Relaxed structures from a DFT study of interstitial P in BN (F-43m)

They can include metastable forms and reference structures, such as a clean host or a free molecule. Learned potentials proposed many of the starting structures, and made any amorphous part.

A periodic cell (B64N64P, charge -3), relaxed in r2SCAN with forces of up to 0.39 eV/Å left:
129
Lattice="-7.2194 0 7.2194 0 7.2194 7.2194 -7.2194 7.2194 0" pbc="T T T"
B -3.578 3.577 0.134
B -5.359 5.417 0.101
B -7.215 7.225 0.056
B -5.42 3.614 1.818
B -1.817 3.604 1.807
B -7.232 5.41 1.822
B -5.405 7.229 1.829
B -7.233 8.978 1.782
N -2.72 2.701 2.707
N -4.506 4.519 2.724
N -6.322 6.317 2.724
N -8.148 8.093 2.705
B -0.16 3.447 3.465
B -3.619 0.139 3.617
B -5.433 1.828 3.61
B -7.237 3.616 3.623
B -3.6 3.614 3.618
B -5.415 5.418 3.62
B -7.241 7.21 3.618
B -9.043 9.014 3.622
B -5.428 9.008 3.597
N -4.511 2.723 4.52
N -6.323 4.519 4.522
N -2.691 4.518 4.517
N -8.142 6.314 4.527
N -4.509 6.32 4.52
N -6.331 8.111 4.51
N -9.89 8.184 4.519
N -8.179 9.871 4.489
B -5.418 3.613 5.424
B -7.237 5.415 5.427
B -3.591 5.415 5.418
B -9.049 7.231 5.427
B -5.421 7.227 5.417
B -7.232 9.034 5.409
B -3.626 9.038 5.419
B -10.809 9.058 5.441
B -8.989 10.845 5.428
B -5.42 0.232 5.485
B -10.704 5.19 5.709
N -6.327 2.719 6.326
N -8.127 4.51 6.328
N -4.509 4.516 6.317
N -6.325 6.321 6.317
N -2.693 6.311 6.311
N -8.128 8.129 6.324
N -4.518 8.124 6.315
N -9.912 9.949 6.33
N -6.334 9.943 6.291
N -8.113 11.71 6.339
N -9.901 6.337 6.367
N -11.713 8.229 6.403
B -7.237 3.602 7.218
B -9.026 5.423 7.249
B -5.423 5.412 7.217
B -10.827 7.239 7.247
B -7.227 7.234 7.223
B -3.607 7.215 7.217
B -9.014 9.039 7.233
B -1.814 9.001 7.217
B -5.419 9.059 7.203
B -10.817 10.832 7.227
B -7.211 10.857 7.2
B -8.989 12.613 7.206
B -12.63 9.046 7.255
N -8.137 2.683 8.113
N -6.336 4.498 8.091
N -8.126 6.328 8.116
N -4.519 6.314 8.108
N -13.541 8.124 8.145
N -9.912 8.135 8.139
N -6.324 8.139 8.108
N -2.718 8.105 8.127
N -11.728 9.914 8.111
N -8.114 9.932 8.133
N -9.923 11.733 8.123
N -8.138 13.531 8.15
N -9.876 4.503 8.194
N -11.704 6.355 8.197
N -4.518 9.903 8.165
N -6.322 11.739 8.161
B -5.427 3.553 8.966
B -7.25 5.412 8.992
B -3.636 5.394 9.022
B -9.012 7.23 9.038
B -5.419 7.222 9.015
B -10.822 9.024 9.032
B -7.222 9.036 9.025
B -3.635 9.026 9.022
B -9.025 10.83 9.03
B -9.059 14.406 9.047
B -10.798 5.425 9.059
N -6.356 6.308 9.845
N -13.572 9.837 9.847
N -11.747 11.629 9.789
N -8.176 4.483 9.869
N -11.724 8.119 9.935
N -8.112 8.133 9.924
N -4.526 8.182 9.873
N -9.918 9.918 9.925
N -6.331 9.948 9.937
N -8.142 11.735 9.948
N -9.902 6.327 9.954
N -9.98 13.521 9.965
B -5.675 5.107 10.543
B -8.981 5.408 10.843
B -10.814 7.225 10.843
B -7.196 7.214 10.838
B -9.02 9.022 10.834
B -10.853 10.814 10.832
B -9.069 12.623 10.873
N -13.783 11.449 11.432
N -8.063 6.322 11.714
N -9.916 8.119 11.738
N -6.382 8.211 11.748
N -11.747 9.893 11.692
N -8.132 9.93 11.744
N -9.897 11.666 11.771
N -11.743 14.148 11.751
P -12.201 12.652 12.061
B -12.797 10.842 12.4
B -14.045 12.7 12.475
B -8.979 7.195 12.632
B -7.252 9.046 12.641
B -9.029 10.805 12.651
N -8.122 8.115 13.552
N -9.925 9.9 13.562
N -13.504 13.645 13.681
N -11.569 11.718 13.908

A periodic cell (B64N64P, charge +1), relaxed in r2SCAN with forces of up to 0.48 eV/Å left:
129
Lattice="-7.2194 0 7.2194 0 7.2194 7.2194 -7.2194 7.2194 0" pbc="T T T"
B -3.598 1.82 1.809
B -0.005 1.812 1.81
B -5.399 3.619 1.808
B -5.404 7.213 1.81
B -7.145 5.388 1.984
B -9.048 7.291 1.984
N -2.693 2.718 2.701
N -4.499 4.524 2.7
N -6.261 6.324 2.767
N -8.112 8.174 2.767
B -5.389 1.826 3.609
B -3.595 3.622 3.595
B -5.38 5.425 3.632
B -7.194 7.241 3.65
B -9.01 9.056 3.632
B -7.189 3.604 3.651
B -9.015 5.421 3.667
B -10.832 7.247 3.652
N -4.489 2.727 4.515
N -6.286 4.52 4.534
N -2.693 4.523 4.475
N -8.103 6.333 4.533
N -4.508 6.331 4.489
N -6.295 8.14 4.522
N -9.915 8.151 4.533
N -8.104 9.928 4.488
B -7.186 1.854 5.393
B -9.008 3.622 5.425
B -5.38 3.627 5.428
B -1.777 3.605 5.357
B -10.814 5.428 5.424
B -7.194 5.427 5.431
B -3.61 5.438 5.358
B -12.581 7.249 5.393
B -9.01 7.242 5.431
B -5.395 7.233 5.415
B -7.204 9.039 5.415
B -10.809 9.055 5.428
N -2.752 6.418 6.113
N -8.015 11.681 6.11
N -6.296 2.721 6.318
N -8.104 4.523 6.321
N -4.469 4.538 6.323
N -9.913 6.332 6.321
N -6.29 6.332 6.321
N -11.715 8.14 6.319
N -8.104 8.144 6.322
N -4.493 8.139 6.313
N -6.295 9.942 6.311
N -9.898 9.967 6.323
B -1.506 5.705 6.559
P -0.241 6.976 7.096
B -5.412 1.805 7.215
B -9.035 1.853 7.224
B -10.815 3.62 7.22
B -7.2 3.625 7.221
B -12.583 5.401 7.223
B -9.007 5.428 7.221
B -5.385 5.428 7.22
B -10.811 7.235 7.22
B -7.198 7.237 7.219
B -3.583 7.227 7.188
B -5.396 9.04 7.213
B -9.008 9.051 7.219
B -10.808 10.848 7.236
B -7.207 10.852 7.186
B -9.035 12.62 7.939
N -8.112 2.717 8.116
N -9.913 4.523 8.116
N -6.294 4.524 8.115
N -11.719 6.324 8.116
N -8.103 6.333 8.114
N -4.474 6.325 8.12
N -13.565 8.089 8.109
N -9.912 8.141 8.115
N -6.294 8.143 8.114
N -2.672 8.114 8.128
N -11.727 9.928 8.116
N -4.497 9.939 8.119
N -8.112 9.963 8.119
N -6.322 11.766 8.127
N -9.982 11.674 8.319
N -8.116 13.541 8.571
B -9.012 3.623 9.019
B -5.407 3.614 9.02
B -10.813 5.424 9.019
B -7.197 5.429 9.01
B -9.006 7.238 9.011
B -5.389 7.242 9.015
B -10.822 9.029 9.019
B -7.194 9.048 9.014
B -9.005 10.782 9.115
B -10.872 12.65 9.115
N -8.102 4.521 9.904
N -9.915 6.333 9.904
N -6.286 6.336 9.903
N -11.732 8.13 9.905
N -8.099 8.15 9.903
N -4.493 8.14 9.93
N -13.524 9.922 9.905
N -9.918 9.914 9.949
N -6.296 9.942 9.931
N -11.741 11.738 9.949
N -8.094 11.702 10.008
N -9.954 13.563 10.009
B -7.2 3.607 10.796
B -9.008 5.428 10.789
B -5.394 5.426 10.813
B -10.829 7.236 10.797
B -7.188 7.247 10.786
B -12.624 9.03 10.822
B -9.009 9.041 10.813
B -10.822 10.834 10.843
N -8.086 6.348 11.649
N -6.294 8.141 11.725
N -9.931 8.173 11.662
N -11.721 9.932 11.726
N -8.102 9.938 11.735
N -13.482 11.723 11.661
N -9.919 11.736 11.75
N -11.718 13.553 11.735
B -7.144 5.374 12.499
B -9.061 7.289 12.5
B -10.823 9.041 12.62
B -12.612 10.832 12.62
N -8.164 8.221 13.459
N -9.924 9.941 13.535
N -11.712 11.731 13.535
N -13.434 13.492 13.459

A periodic cell (B64N64P, charge +3), relaxed in r2SCAN with forces of up to 0.39 eV/Å left:
129
Lattice="-7.2194 0 7.2194 0 7.2194 7.2194 -7.2194 7.2194 0" pbc="T T T"
B -3.605 1.828 1.83
B -0.01 1.813 1.814
B -5.389 3.611 1.83
B -5.402 7.205 1.816
B -7.179 5.384 1.904
B -9.052 7.259 1.904
N -2.696 2.719 2.719
N -4.498 4.522 2.717
N -6.299 6.321 2.731
N -8.114 8.138 2.731
B -5.388 1.826 3.615
B -7.2 3.624 3.626
B -3.609 3.609 3.611
B -9.013 5.424 3.641
B -5.399 5.417 3.629
B -1.822 5.395 3.576
B -10.814 7.236 3.627
B -7.207 7.229 3.639
B -9.017 9.037 3.628
B -5.411 9.024 3.613
N -4.497 2.718 4.522
N -6.301 4.524 4.525
N -2.703 4.512 4.512
N -8.109 6.327 4.525
N -4.5 6.326 4.52
N -9.912 8.135 4.523
N -6.303 8.133 4.526
N -8.108 9.934 4.518
B -7.179 1.902 5.386
B -9.012 3.638 5.425
B -5.399 3.626 5.42
B -1.819 3.573 5.394
B -10.797 5.424 5.426
B -7.206 5.428 5.43
B -3.642 5.392 5.396
B -9.008 7.23 5.429
B -5.408 7.228 5.429
B -12.536 7.255 5.387
B -10.809 9.035 5.421
B -7.208 9.026 5.429
B -1.252 5.961 5.965
N -6.299 2.731 6.32
N -8.108 4.524 6.327
N -4.5 4.52 6.326
N -9.91 6.326 6.327
N -6.301 6.329 6.329
N -2.707 6.301 6.312
N -11.706 8.135 6.322
N -8.107 8.134 6.329
N -4.493 8.133 6.331
N -9.914 9.936 6.325
N -6.302 9.941 6.33
N -8.121 11.725 6.299
P -0.162 7.059 7.06
B -5.402 1.815 7.207
B -10.812 3.624 7.238
B -7.206 3.636 7.231
B -9.007 5.427 7.232
B -5.408 5.428 7.23
B -10.799 7.228 7.23
B -7.206 7.229 7.231
B -9.008 9.027 7.229
B -5.402 9.035 7.245
B -10.839 10.815 7.222
B -9.053 1.9 7.259
B -12.537 5.384 7.258
B -3.624 7.268 7.27
B -7.168 10.814 7.269
B -9.08 12.595 7.457
N -8.115 2.73 8.136
N -9.912 4.523 8.135
N -6.303 4.527 8.133
N -11.706 6.32 8.136
N -8.107 6.33 8.134
N -4.494 6.331 8.134
N -13.563 8.09 8.09
N -9.909 8.131 8.131
N -6.303 8.134 8.134
N -2.688 8.138 8.138
N -11.733 9.921 8.122
N -8.106 9.943 8.132
N -4.497 9.939 8.136
N -6.298 11.75 8.139
N -9.95 11.704 8.168
N -8.169 13.491 8.293
B -9.017 3.626 9.038
B -10.809 5.419 9.037
B -7.209 5.428 9.029
B -9.008 7.228 9.029
B -5.402 7.242 9.037
B -10.823 9.024 9.025
B -7.194 9.036 9.037
B -12.63 10.83 9.025
B -9.007 10.813 9.063
B -10.844 12.648 9.065
N -8.11 4.52 9.935
N -9.916 6.325 9.935
N -6.303 6.331 9.941
N -11.734 8.121 9.92
N -8.105 8.134 9.941
N -4.497 8.136 9.938
N -13.532 9.92 9.92
N -9.92 9.933 9.931
N -6.299 9.939 9.94
N -11.723 11.736 9.931
N -8.108 11.726 9.957
N -9.93 13.549 9.957
B -10.839 7.221 10.816
B -7.169 7.267 10.816
B -9.008 9.063 10.811
B -14.433 10.815 10.816
B -10.816 10.839 10.839
B -12.594 12.647 10.812
N -8.133 6.311 11.727
N -6.298 8.137 11.749
N -9.952 8.169 11.703
N -11.722 9.932 11.734
N -8.109 9.956 11.725
N -13.483 11.702 11.702
N -9.915 11.74 11.741
N -11.7 13.545 11.726
B -9.069 7.453 12.579
B -10.844 9.062 12.649
B -12.591 10.809 12.649
B -14.202 12.571 12.591
N -8.168 8.292 13.486
N -9.93 9.955 13.546
N -11.699 11.725 13.547
N -13.368 13.488 13.49

A periodic cell (B64N64P, charge +2, net moment 1 μB), relaxed in r2SCAN with forces of up to 0.37 eV/Å left:
129
Lattice="-7.2194 0 7.2194 0 7.2194 7.2194 -7.2194 7.2194 0" pbc="T T T"
B -3.614 1.844 1.829
B -0.005 1.811 1.814
B -5.406 3.628 1.814
B -5.396 7.204 1.815
B -7.2 5.398 1.917
B -9.063 7.313 1.969
N -2.698 2.728 2.717
N -4.504 4.529 2.708
N -6.296 6.323 2.737
N -8.113 8.167 2.76
B -5.395 1.834 3.611
B -7.204 3.619 3.63
B -3.603 3.625 3.607
B -5.395 5.421 3.629
B -10.828 7.248 3.642
B -7.202 7.235 3.645
B -9.011 9.049 3.632
B -9.021 5.427 3.651
N -4.496 2.729 4.518
N -6.301 4.523 4.525
N -2.691 4.522 4.505
N -8.109 6.331 4.528
N -4.492 6.321 4.522
N -9.915 8.147 4.528
N -6.292 8.127 4.524
N -8.1 9.917 4.49
B -7.184 1.867 5.389
B -9.01 3.627 5.425
B -5.399 3.623 5.422
B -10.805 5.425 5.421
B -7.204 5.427 5.429
B -3.626 5.392 5.405
B -9.01 7.238 5.429
B -5.397 7.225 5.428
B -12.553 7.255 5.382
B -7.198 9.027 5.418
B -10.807 9.05 5.423
B -8.996 10.798 5.359
N -7.986 11.643 6.122
N -6.302 2.719 6.319
N -8.107 4.522 6.324
N -4.497 4.521 6.327
N -9.911 6.329 6.321
N -6.298 6.329 6.325
N -2.72 6.325 6.314
N -11.706 8.141 6.316
N -8.104 8.139 6.322
N -4.489 8.131 6.331
N -6.286 9.931 6.315
N -9.9 9.957 6.317
B -1.29 5.728 6.363
P -0.167 7.014 7.091
B -5.403 1.806 7.207
B -9.044 1.869 7.246
B -10.813 3.621 7.228
B -7.205 3.627 7.225
B -12.56 5.394 7.226
B -9.008 5.428 7.226
B -5.407 5.428 7.229
B -10.804 7.232 7.223
B -7.204 7.235 7.225
B -9.007 9.043 7.219
B -5.401 9.041 7.229
B -10.826 10.829 7.224
B -7.187 10.834 7.202
B -3.628 7.272 7.275
B -9.254 12.806 7.704
N -8.112 2.719 8.126
N -9.911 4.522 8.125
N -6.299 4.521 8.125
N -11.71 6.319 8.122
N -8.105 6.33 8.123
N -4.504 6.336 8.143
N -13.555 8.082 8.103
N -9.908 8.136 8.119
N -6.304 8.144 8.124
N -11.727 9.92 8.116
N -4.506 9.95 8.128
N -8.111 9.962 8.112
N -6.327 11.773 8.115
N -2.7 8.153 8.155
N -9.984 11.708 8.219
N -8.201 13.587 8.427
B -9.015 3.626 9.031
B -10.809 5.422 9.028
B -7.203 5.428 9.019
B -9.006 7.233 9.018
B -5.409 7.249 9.034
B -10.817 9.023 9.021
B -7.201 9.052 9.02
B -12.624 10.826 9.02
B -9.009 10.817 9.063
B -10.875 12.648 9.1
N -8.101 4.517 9.92
N -9.91 6.326 9.921
N -6.294 6.334 9.92
N -11.723 8.118 9.918
N -8.101 8.144 9.916
N -4.503 8.148 9.938
N -13.52 9.912 9.907
N -9.914 9.924 9.934
N -6.305 9.951 9.93
N -11.73 11.731 9.94
N -8.115 11.725 9.967
N -9.951 13.565 9.99
B -9.011 5.417 10.799
B -10.822 7.217 10.817
B -7.181 7.254 10.796
B -12.617 9.018 10.828
B -9.004 9.04 10.817
B -14.415 10.812 10.798
B -10.812 10.83 10.838
B -12.597 12.643 10.807
N -8.084 6.331 11.679
N -9.924 8.134 11.709
N -6.295 8.143 11.731
N -11.707 9.919 11.729
N -8.108 9.942 11.732
N -13.46 11.705 11.657
N -9.915 11.736 11.744
N -11.706 13.551 11.726
B -14.285 12.58 12.495
B -9.012 7.3 12.556
B -10.819 9.034 12.64
B -12.593 10.814 12.625
N -8.159 8.222 13.482
N -9.921 9.941 13.542
N -11.702 11.724 13.535
N -13.386 13.494 13.452

A periodic cell (B64N64P, charge -1), relaxed in r2SCAN with forces of up to 0.40 eV/Å left:
129
Lattice="-7.2194 0 7.2194 0 7.2194 7.2194 -7.2194 7.2194 0" pbc="T T T"
B -3.59 1.812 1.799
B -5.404 3.625 1.799
B -5.411 7.214 1.813
B -7.221 9.026 1.814
B -7.161 5.395 1.963
B -9.043 7.268 1.959
N -2.692 2.718 2.698
N -4.498 4.523 2.698
N -6.255 6.322 2.781
N -8.114 8.18 2.78
B -5.391 1.824 3.604
B -3.595 3.62 3.593
B -5.383 5.428 3.636
B -9.008 9.052 3.636
B -7.197 3.614 3.653
B -9.011 5.425 3.676
B -10.822 7.238 3.655
B -7.194 7.242 3.654
N -4.492 2.725 4.511
N -6.284 4.519 4.539
N -2.695 4.52 4.458
N -8.099 6.336 4.544
N -4.509 6.332 4.485
N -6.294 8.141 4.526
N -9.917 8.152 4.54
N -8.104 9.927 4.487
B -1.778 3.613 5.346
B -3.604 5.439 5.343
B -5.368 0.026 5.394
B -7.19 1.849 5.394
B -3.588 1.841 5.429
B -9.01 3.621 5.423
B -5.376 3.628 5.429
B -10.815 5.426 5.423
B -7.19 5.429 5.43
B -9.007 7.245 5.43
B -5.388 7.235 5.417
B -7.2 9.047 5.417
N -2.745 6.41 6.065
N -8.027 11.693 6.075
N -6.296 2.719 6.32
N -8.103 4.523 6.324
N -4.47 4.539 6.32
N -9.912 6.333 6.324
N -6.29 6.333 6.321
N -11.716 8.14 6.32
N -8.102 8.146 6.321
N -4.486 8.135 6.311
N -6.298 9.948 6.311
N -9.896 9.965 6.32
B -1.533 5.688 6.587
P -0.259 6.955 7.131
B -9.033 1.843 7.23
B -10.818 3.618 7.218
B -7.197 3.621 7.226
B -12.594 5.403 7.229
B -9.007 5.429 7.222
B -5.379 5.429 7.223
B -10.814 7.238 7.225
B -7.194 7.24 7.219
B -3.533 7.178 7.208
B -12.632 9.024 7.228
B -5.393 9.04 7.206
B -9.006 9.057 7.223
B -7.25 10.895 7.203
B -10.803 10.85 7.261
B -9.062 12.639 7.979
N -8.108 2.715 8.118
N -9.912 4.523 8.115
N -6.293 4.522 8.116
N -11.721 6.327 8.117
N -8.101 6.334 8.112
N -4.478 6.319 8.112
N -13.557 8.098 8.116
N -9.913 8.142 8.117
N -6.292 8.143 8.11
N -2.667 8.118 8.125
N -11.733 9.922 8.125
N -4.496 9.939 8.116
N -8.116 9.961 8.112
N -6.321 11.766 8.125
N -10.025 11.623 8.323
N -8.082 13.568 8.584
B -9.01 3.618 9.016
B -10.817 5.425 9.016
B -7.192 5.43 9.009
B -9.006 7.242 9.008
B -5.381 7.233 9.003
B -10.819 9.035 9.026
B -7.201 9.055 9.004
B -12.62 10.836 9.026
B -9.02 10.811 9.07
B -10.836 12.64 9.065
N -8.1 4.519 9.899
N -9.916 6.335 9.899
N -6.283 6.336 9.9
N -11.731 8.131 9.911
N -4.491 8.136 9.926
N -8.099 8.153 9.899
N -13.523 9.924 9.912
N -6.299 9.945 9.926
N -9.914 9.915 9.96
N -11.738 11.742 9.959
N -8.096 11.71 10.025
N -9.944 13.559 10.03
B -7.196 3.607 10.803
B -9.006 5.43 10.786
B -10.829 7.239 10.803
B -7.189 7.246 10.782
B -12.624 9.032 10.829
B -9.013 9.048 10.815
B -10.82 10.835 10.847
B -12.606 12.642 10.814
N -8.084 6.351 11.634
N -6.295 8.14 11.721
N -9.928 8.176 11.658
N -11.722 9.933 11.729
N -8.102 9.938 11.738
N -13.48 11.727 11.659
N -11.718 13.553 11.739
N -9.917 11.737 11.757
B -7.16 5.375 12.487
B -9.061 7.275 12.484
B -10.822 9.037 12.622
B -12.618 10.832 12.621
N -8.163 8.215 13.457
N -9.922 9.941 13.535
N -11.714 11.733 13.536
N -13.44 13.492 13.456
